Simulation summary

In experiments on KI (Fm-3m), the highest zone-centre phonon is 101 cm⁻¹ (film, far-infrared transmission). According to DFT (PBEsol), NaCl-type KI (-1.5% strain along [110], no Poisson relaxation) (remark: without LO-TO splitting) has a highest-frequency Γ mode without LO–TO splitting of 106 1/cm.
According to rev-vdW-DF2, PbMgI4 (space group R-3m) (remark: without LO-TO splitting) has a highest-frequency Γ mode without LO–TO splitting of 279 1/cm.
At the DFT (PBEsol) level, rock-salt TiN (space group Fm-3m) (uniaxial strain ∥ [001]: -2%) (remark: without LO-TO splitting) shows a highest-frequency Γ mode without LO–TO splitting of 598 1/cm.
According to EAM (force field), L10 NiFe (space group P4/mmm) ((001)-plane biaxial strain: -4.5%, cell clamped out of plane) (remark: without LO-TO splitting) has a highest-frequency Γ mode without LO–TO splitting of 665 1/cm.
According to DFT (PBEsol), Cs2SnCdCl6 (space group P4/mmm) (remark: without LO-TO splitting) has a highest-frequency Γ mode without LO–TO splitting of 247 1/cm.
According to MACE-MPA-0 (machine-learned potential), Pb2BiNbO6 (space group P4/mmm) (remark: without LO-TO splitting) has a highest-frequency Γ mode without LO–TO splitting of 690 1/cm.
According to PET-MAD-S 1.6+D3(BJ) (machine-learned potential), ZrPtS4 (space group P2/m) (remark: without LO-TO splitting) has a highest-frequency Γ mode without LO–TO splitting of 339 1/cm.
At the PET-OMAD-S (machine-learned potential) level, PtPdGe2 (space group Pmc21) (remark: without LO-TO splitting) shows a highest-frequency Γ mode without LO–TO splitting of 241 1/cm.
Measurements on TiO2 (P42/mnm) find a highest zone-centre phonon of 826 cm⁻¹ (rutile, B2g, highest Raman-active mode). At the DFT-LDA level, rutile TiO2 (space group P42/mnm) (remark: without LO-TO splitting) shows a highest-frequency Γ mode without LO–TO splitting of 820 1/cm.
At the SevenNet-l3i5 (machine-learned potential) level, ordered In0.2Ga0.8Sb (space group Cm) (remark: without LO-TO splitting) shows a highest-frequency Γ mode without LO–TO splitting of 181 1/cm.
At the MACE-MPA-0 (machine-learned potential) level, HfN (space group P63/mmc) (+3.6% uniaxial strain along [0001], other dimensions held) (remark: without LO-TO splitting) shows a highest-frequency Γ mode without LO–TO splitting of 508 1/cm.
At the MEAM (force field) level, CsCl-type CoFe (ε_biax = -1.2% in the (001) plane) (remark: without LO-TO splitting) shows a highest-frequency Γ mode without LO–TO splitting of 292 1/cm.